{"compound": "2H AlCu3 martensite", "system": "(100) slab, 8.5 Å thick", "method": "r²SCAN", "work function φ [eV]": 4.86}
{"compound": "Pd2GeSi", "space_group": "P21", "system": "(100) surface, 14.8 Å film", "method": "GGA-PBEsol", "work function φ [eV]": 4.63}
{"compound": "TiMgSnTe4", "system": "neutral Sn-on-Mg antisite (Sn_Mg) in a sheet, 28-site supercell", "method": "WC", "remark": "doubtful", "work function φ [eV]": 4.89}
{"compound": "LaLuTe6", "space_group": "Amm2", "system": "nanosheet, 1 layer thick", "method": "PBE+D3(BJ)", "remark": "doubtful", "work function φ [eV]": 4.80}
{"compound": "C", "space_group": "Fmmm", "system": "nanosheet, 1 layer thick", "experiment": "C (graphene): work function 4.5 eV (monolayer, neutral graphene)", "method": "rev-vdW-DF2", "remark": "doubtful", "work function φ [eV]": 4.40}
{"compound": "Mg2Ge", "system": "film with its surfaces parallel to the (111) planes, ~11 Å thick, outermost Mg replaced by Ca", "method": "GGA-PBE", "remark": "doubtful", "work function φ [eV]": 1.99}
{"compound": "3R-TaS2", "system": "nanosheet, number of layers: 4", "experiment": "TaS2 (P63/mmc): work function 5.6 eV", "method": "DFT-LDA", "work function φ [eV]": 6.21}
{"compound": "Pd2CoFe", "space_group": "Pmmm", "system": "(110) slab, 8.8 Å thick", "method": "r²SCAN", "work function φ [eV]": 4.71}